Calculated properties

Formula & Space group & System & experiment & Functional & Remark & Result \\
\hline
cubic Co3NiRu4 & Im-3m & - & - & HSEsol & - & net magnetization 2.0 Bohr magnetons per atom \\
tetragonal ordered AlP0.4As0.6 & I-4m2 & under an applied pressure of 6 GPa & - & r²SCAN & - & static dielectric constant 10 \\
monoclinic K2CdSiS4 & C2 & - & - & GGA-PBEsol & doubtful: it relaxed to a cell whose proportions differ from the given one's by over 8% & formation energy -1.0 eV/atom \\
infinite-layer CaCuO2 & - & ε_biax = -0.8% in the (110) plane & - & optB86b-vdW & - & average volume per atom 12 Å³/atom \\
monoclinic SrZnSeO5 & C2/c & at the lattice parameters of SrZnTeO5 & - & HISS & - & computed energy band gap 3.0 eV \\
monoclinic KCd2InTe3Se & Cm & - & - & r²SCAN+D3(BJ)-ATM & doubtful: the cell and its end members may not have kept one structure & ΔE_mix vs. I-42m KCd2InSe4 and I-42m KCd2InTe4 -3.868 meV per atom \\
cubic Fr2BaSrF6 & Fm-3m & ε_biax = +1% in the (111) plane & - & r²SCAN+D3(BJ) & - & computed Eg^dir 6.312 eV \\
rhombohedral hafnium ditelluride & R-3m & - & - & rVV10 & - & electronic density of states near the Fermi level (within about 0.2 eV) 0.255 states/eV per atom \\
trigonal ordered Mg0.5Zn0.5O & P-3m1 & under an applied pressure of 10 GPa & Mg0.5Zn0.5O (alloy): band gap 4.5 eV (film, metastable solid solution) & PBE0 & - & computed energy band gap 4.8 eV \\
trigonal Ca2RuZn6 & P-3m1 & - & - & SevenNet-l3i5 (machine-learned potential) & - & compression modulus 59 GPa \\
orthorhombic Sr2Fe2MnCoSi4 & C222 & - & - & GGA-PBEsol & - & formation energy -0.4 eV/atom \\
MgCdGa4O8 & F-43m & - & - & HSE & - & computed energy band gap 4.1 eV \\
tetragonal Hf2AuCu & P4/mmm & - & - & GGA-PBEsol & - & formation energy -0.3 eV/atom \\
orthorhombic Ti2AgAl3 & Cmmm & ε_biax = +1.5% in the (010) plane & - & PBEsol+DMFT & - & highest long-lived on-site d-electron moment in the paramagnetic (PM) phase 0.205 μB; maximum equal-time d-shell moment 1.664 μB; QP mass enhancement 1.204 \\
TiMoRuPt & Ama2 & - & - & r²SCAN+SOC & - & formation energy -0.4 eV/atom \\
orthorhombic Hf6Ag5Au & Cmm2 & - & - & N12 & - & formation energy -0.2 eV/atom \\
rhombohedral SrBi2HfO6 & R3 & - & - & TASK & - & CBM effective mass 0.95 m_e \\
ScZn2Ga & P4/mmm & - & - & TPSS & - & average volume per atom 16 Å³/atom \\
monoclinic Ga3SnCN3 & Pm & - & - & r²SCAN & - & CBM effective mass 0.15 m_e \\
orthorhombic Ga3B2As5 & Imm2 & - & - & PET-MAD-S 1.6+D3(BJ) (machine-learned potential) & - & formation energy -0.2 eV/atom \\
BaCa3S4 & Cmmm & - & - & HSE & - & formation energy -2.2 eV/atom \\
monoclinic CaNbVO6 & Cm & - & - & r²SCAN & - & mean separation ⟨d⟩ between vanadium and its 5 closest neighbors 1.861 angstrom; mean separation ⟨d⟩ between niobium and its 5 closest neighbors 1.959 angstrom \\
cubic NbIrCuAl & F-43m & - & - & GW (G0W0 from HSE06) & doubtful: the gap is so narrow that the bands may be crossed or inverted & computed energy band gap 0.1 eV \\
monoclinic K2ThCu2S4 & C2/m & +1.5% (100) biaxial strain, out-of-plane dimension fixed & unstrained K2ThCu2S4 (C2/m): band gap 2.17 eV (optical measurement) & GGA-PBEsol & - & computed Eg^dir 1.082 eV \\